DFT results

Task: estimate the EAM (force field) result for monoclinic Co3 Fe1 Pt1 (P21/m) (+0.75% biaxial strain in the (001) plane).
Answer: volume 12 Å³/atom

Task: estimate the GGA-PBEsol result for orthorhombic Al4 N1 Sb3 (Amm2) (at 4 GPa).
Answer: volume 21 Å³/atom

Task: estimate the r2SCAN+SOC result for trigonal C3 Nb1 Ta3 W2 (P3m1) (P3m1 order with 12% unlike pairs).
Answer: volume 13 Å³/atom

Task: estimate the SCAN+rVV10 result for tetragonal Re1 W8 (I4/mmm).
Answer: volume 15 Å³/atom

Task: estimate the r2SCAN+D3(BJ) result for triclinic C8H12N4 (P-1) (+2.4% uniaxial strain along [001]).
Answer: volume 9 Å³/atom
As measured, unstrained C8H12N4 (P-1) has a volume of 9.86 Å³/atom (183 K, diffraction).

Q: What does GGA-PBEsol give for monoclinic C6 Hf1 Si4 V1 (Cm)?
A: The volume is 11 Å³/atom.

Q: What does TPSS give for monoclinic O3 S1 Sn1 (P21/m)?
A: The volume is 16 Å³/atom.

Task: estimate the MACE-MPA-0 (machine-learned potential) result for tetragonal Ag4 Al1 Sc5 (P4/mmm).
Answer: volume 20 Å³/atom

Q: What does GGA-PBEsol give for cubic Cs1 Mn1 O2 (Fd-3m)?
A: The volume is 19 Å³/atom.

Q: What does r2SCAN+D3(BJ) give for rhombohedral Al2 N1 P1 (R3m) (+1.6% biaxial strain in the (10-10) plane)?
A: The volume is 15 Å³/atom.

Q: What does GGA-PBEsol give for hexagonal Au2 Bi1 Sn1 (P-6m2)?
A: The volume is 24 Å³/atom.

Q: What does GGA-PBEsol give for rhombohedral Fe1 O3 Pt1 (R-3) (remark: not the ground state)?
A: The volume is 11 Å³/atom.

Q: What does SevenNet-l3i5 (machine-learned potential) give for La2FeNiO6 (R-3)?
A: The volume is 12 Å³/atom.

Task: estimate the r2SCAN+SOC result for trigonal C4 Mo1 Nb1 Si2 (P3m1).
Answer: volume 12 Å³/atom

Q: What does GGA-PBEsol give for orthorhombic O6 Pd3 Zn1 (Cmmm)?
A: The volume is 11 Å³/atom.

Q: What does GGA-PBEsol give for hexagonal Er1 Ga2 La1 Ni4 (P-6m2)?
A: The volume is 17 Å³/atom.

Q: What does vdW-DF3-opt1 give for monoclinic Ba2 O8 Sn1 Ti2 (C2/m)?
A: The volume is 15 Å³/atom.

Q: What does HSE give for hexagonal La3 Mg3 Ni1 Pd2 (P-62m) (-1% biaxial strain in the (10-10) plane)?
A: The volume is 23 Å³/atom.

Task: estimate the r²SCAN result for orthorhombic Cd1 Hg2 S2 Se1 (Cmc21) (at 4.5 GPa).
Answer: volume 25 Å³/atom

Task: estimate the GGA-PBEsol result for Sn6Ge5Pb (P3m1).
Answer: volume 30 Å³/atom

Q: What does rVV10 give for monoclinic C18H8N4Te2 (C2/m) (-1% biaxial strain in the (001) plane)?
A: The volume is 11 Å³/atom.

Task: estimate the rev-vdW-DF2 result for Ta2WVTe8 (P3m1) (-1.6% biaxial strain in the (0001) plane).
Answer: volume 26 Å³/atom

Task: estimate the GGA-PBEsol result for AgAlGeO4 (I-4) (-1.2% biaxial strain in the (001) plane).
Answer: volume 14 Å³/atom

Task: estimate the r²SCAN result for orthorhombic Hf3 Ti3 V2 (Immm) (at 12 GPa).
Answer: volume 16 Å³/atom

Q: What does r²SCAN give for cubic Cd1 Mg2 Ni1 (Fm-3m)?
A: The volume is 17 Å³/atom.

Q: What does r²SCAN give for rhombohedral C3 Cr2 Hf2 (R3m)?
A: The volume is 11 Å³/atom.

Q: What does r²SCAN give for tetragonal Al1 Cu1 S2 (P42/m)?
A: The volume is 24 Å³/atom.
Experiment gives Al1 Cu1 S2 (I-42d) a volume of 18.38 Å³/atom (diffraction).

Q: What does r²SCAN give for rhombohedral Ba1 Ga2 Ge1 O6 (R-3)?
A: The volume is 14 Å³/atom.

Q: What does r²SCAN give for Mo2Co3Ni3 (P-6m2)?
A: The volume is 11 Å³/atom.

Q: What does GGA-PBEsol give for tetragonal Ge1 Si7 (I-42m)?
A: The volume is 20 Å³/atom.

Task: estimate the r2SCAN+rVV10 result for TiV2Mo (Immm).
Answer: volume 15 Å³/atom

Q: What does r²SCAN give for trigonal Ga2 In2 P1 Sb3 (P3m1)?
A: The volume is 30 Å³/atom.